Simulation summary

* wurtzite AlN [P6<sub>3</sub>mc, No. 186], pressure: 15 GPa: PBEsol (remark: without LO-TO splitting) maximum zone-center phonon frequency (no LO-TO splitting) 770 cm⁻¹; vs measured: AlN (F-43m): highest zone-centre phonon 646 cm⁻¹ (film, infrared spectroscopic ellipsometry)
* LaB2C2 [P4/mbm]: PET-OMAD-S (machine-learned potential) (remark: without LO-TO splitting) maximum zone-center phonon frequency (no LO-TO splitting) 1285 cm⁻¹
* L11 CuPt: PBEsol (remark: without LO-TO splitting) maximum zone-center phonon frequency (no LO-TO splitting) 244 cm⁻¹
* NaN<sub>3</sub> [R-3m, No. 166], pressure: 1.5 GPa: PBEsol (remark: without LO-TO splitting) maximum zone-center phonon frequency (no LO-TO splitting) 2273 cm⁻¹
* half-Heusler PdTiGe: LDA (remark: without LO-TO splitting) maximum zone-center phonon frequency (no LO-TO splitting) 259 cm⁻¹
* AuKF<sub>4</sub> [I4/mcm, No. 140]: PET-OMAD-S (machine-learned potential) (remark: without LO-TO splitting) maximum zone-center phonon frequency (no LO-TO splitting) 577 cm⁻¹
* MoP [I41md]: PBE (remark: without LO-TO splitting) maximum zone-center phonon frequency (no LO-TO splitting) 426 cm⁻¹; vs measured: MoP (P-6m2): highest zone-centre phonon 409 cm⁻¹ (single crystal, Raman at room temperature)
* AlGaScN<sub>3</sub> [I4mm, No. 107], under +1.5% shear between [110] and [001]: PBEsol (remark: without LO-TO splitting) maximum zone-center phonon frequency (no LO-TO splitting) 711 cm⁻¹
* rock salt SrSe, (001) in-plane biaxial strain of -3.6%: PBEsol (remark: without LO-TO splitting) maximum zone-center phonon frequency (no LO-TO splitting) 175 cm⁻¹; vs measured: unstrained SrSe (Fm-3m): zone-centre TO phonon 141 cm⁻¹
* half-Heusler PtLuSb [F-43m, No. 216]: PBEsol (remark: without LO-TO splitting) maximum zone-center phonon frequency (no LO-TO splitting) 149 cm⁻¹
* Mg3NF3 [Pm-3m], +2.4% biaxial strain in the (111) plane: PBEsol (remark: without LO-TO splitting) maximum zone-center phonon frequency (no LO-TO splitting) 555 cm⁻¹
* antifluorite Mg2Sn [Fm-3m], at 2 GPa: PBEsol (remark: without LO-TO splitting) maximum zone-center phonon frequency (no LO-TO splitting) 230 cm⁻¹; vs measured: Mg2Sn (antifluorite, Fm-3m) at ambient pressure: highest zone-centre phonon 221 cm⁻¹ (ceramic, 300 K, Raman spectroscopy)
* zinc blende ZnS, pressure: 10 GPa: PET-OMAD-S (machine-learned potential) (remark: without LO-TO splitting) maximum zone-center phonon frequency (no LO-TO splitting) 334 cm⁻¹; vs measured: ZnS (F-43m) at ambient pressure: highest zone-centre phonon 277 cm⁻¹ (Raman scattering at room temperature)
* antifluorite K2O [Fm-3m]: PBE (remark: without LO-TO splitting) maximum zone-center phonon frequency (no LO-TO splitting) 193 cm⁻¹
* NaCl-type LiI, (001) in-plane biaxial strain of +1.5%: PBEsol (remark: without LO-TO splitting) maximum zone-center phonon frequency (no LO-TO splitting) 182 cm⁻¹; vs measured: LiI (Fm-3m): highest zone-centre phonon 144 cm⁻¹ (film, far-infrared transmission)
* diamond cubic Sn: r²SCAN (remark: without LO-TO splitting) maximum zone-center phonon frequency (no LO-TO splitting) 189 cm⁻¹; vs measured: Sn (alpha-Sn, diamond structure, Fd-3m): highest zone-centre phonon 197 cm⁻¹ (film, Raman spectroscopy)